First-principles data

Cu3Ir4Ge2 (P-3m1) by MACE-MPA-0 (machine-learned potential) -> V/N 13.5 Å³ per atom
A15 Nb₃Au by hybrid DFT (HSE06) -> calculated band gap 0.00 eV [experimental value: band gap 0 eV (a metal, no gap)]
LaCuO₃ (R3̄c, rhombohedral), +1.2% axial strain in the [112̄0] direction by DFT (r2SCAN) -> V/N 11.5 Å³ per atom [experimental value: unstrained LaCuO3 (R-3c): volume 11.54 Å³/atom (diffraction)]
BaZnGa₂Al (I4̄m2, tetragonal), +1% axial strain in the [001] direction by DFT (LDA) -> near-Fermi-level density of states (DOS, window half-width ≈ 0.2 eV) 0.309 states/eV per atom, energy relative to the unstrained structure 0.454 meV atom⁻¹, uniaxial tensile stress (negative in compression) 0.710 GPa
TiIrZnAl (F4̄3m, cubic) by SCAN -> V/N 14.0 Å³ per atom
AgInRuH₆ (P312, trigonal) by DFT (PBEsol) -> lowest optical-branch frequency at the BZ center (negative for an imaginary mode) 62.37 1/cm
Cd₂MnI₂Cl₄ (C2/m, monoclinic) by optPBE-vdW -> maximum phonon frequency at Γ (simulation cell) 208.4 1/cm, maximum atom-resolved spin moment 4.418 μ_B, mixing energy relative to Cd₂MnI₆ and Cd₂MnCl₆ in the P3̄1m structure 7.101 meV atom⁻¹
ZrPt8 (I4/mmm) by HISS -> V/N 15.4 Å³ per atom
CrCo5 (Cmmm) by PET-OMat-S (machine-learned potential) (remark: without LO-TO splitting) -> highest phonon wavenumber at q = 0 (without LO–TO splitting) 239 1/cm
AgZnAsO₄ (I4̄, tetragonal), +1.5% biaxial (001) strain at constant perpendicular cell length by DFT (r2SCAN) -> total (electronic + ionic) dielectric constant 8.2
RbNa₂H₃ (Immm, orthorhombic), at the lattice parameters of CsNa₂H₃ by DFT (PBEsol) -> total (electronic + ionic) dielectric constant 11.8
YScAlN₃ (P3m1, trigonal), +2% uniaxial deformation along [0001], cell otherwise fixed by hybrid DFT (HSE06) -> calculated band gap 1.32 eV
Sc2RuIn (P4/mmm), at 3 GPa by hybrid DFT (HSE06) -> lowest optical-branch frequency at the BZ center (negative for an imaginary mode) 119.0 1/cm
In₆N₂AsPSb₂ (Cm, monoclinic) by hybrid DFT (HSE06) -> V/N 25.2 Å³ per atom
ZnGa₂Se₂ (R3̄m, rhombohedral) by PET-OMat-S (machine-learned potential) -> modulus of rigidity (Hill average) 6.85 GPa, VRH-averaged elastic modulus E 17.20 GPa, Poisson's ratio (Hill) 0.255
ZrSn₂S₂Se₄ (P3m1, trigonal) by DFT (LDA) -> V/N 23.5 Å³ per atom